{"compound": "Rb₃SbO₄", "space_group": "Imm2", "method": "r2SCAN", "mean atomic volume [Å3/atom]": 24}
{"compound": "Fe₃Pd₃Pt₂Ni₂ intermetallic", "space_group": "Pm", "method": "r2SCAN-L", "N(E) within ~0.2 eV of E_F [states/eV per atom]": 0.858, "spin polarisation near the Fermi level [%]": -59.21, "largest on-site spin moment [μB]": 3.044}
{"compound": "L21 TaCo₂Al", "system": "-0.5% equibiaxial strain in (001)", "method": "PBEsol", "N(E) within ~0.2 eV of E_F [states/eV per atom]": 0.436, "Fermi velocity averaged over the Fermi surface [10⁵ m/s]": 2.861, "spin polarisation near the Fermi level [%]": 16.40, "largest on-site spin moment [μB]": 0.967, "E(ε) − E(0) [meV per atom]": 0.759, "half-trace of the in-plane stress tensor (compression negative) [GPa]": -1.583, "expt.": "unstrained TaCo2Al (Fm-3m): ordered moment = 0.75 μB (for Co)"}
{"compound": "tin lead zinc selenide Sn₄PbZnSe₆", "space_group": "C2/m", "method": "HSE06", "E_onset (α = 10 μm⁻¹) [eV]": 1.389, "optical reflectance for 589 nm light [%]": 52.40, "refractive index at 589 nm": 5.152, "extinction coefficient k at 589 nm": 2.334, "refractive index at 193 nm": 0.913, "extinction coefficient k at 193 nm": 1.672}
{"compound": "SmAgAuGa₂ intermetallic", "space_group": "P4/nmm", "method": "SevenNet-0 (machine-learned potential)", "softest optical mode frequency at q = 0 (negative if unstable) [cm^-1]": 13.45}
{"compound": "tantalum selenide Ta₂Se₅", "space_group": "Pmmn", "system": "-2% equibiaxial strain in (001)", "method": "r2SCAN+D3(BJ)", "directionally averaged hole effective mass (harmonic mean) [m₀]": 0.618, "E(ε) − E(0) [meV per atom]": 5.535, "half-trace of the in-plane stress tensor (compression negative) [GPa]": -1.388}
{"compound": "SeOF₂", "space_group": "P2₁/m", "method": "r2SCAN+D3(BJ)", "remark": "doubtful: two programs disagree under rev-vdW-DF2", "mean atomic volume [Å3/atom]": 15, "expt.": "SeOF2 (Pca21): volume = 16.44 Å³/atom (diffraction)"}
{"compound": "ordered Hf₀.₂Ti₀.₈C", "space_group": "R-3m", "system": "ε_[11-20] = +1.5%, uniaxial", "method": "r2SCAN", "mean atomic volume [Å3/atom]": 11}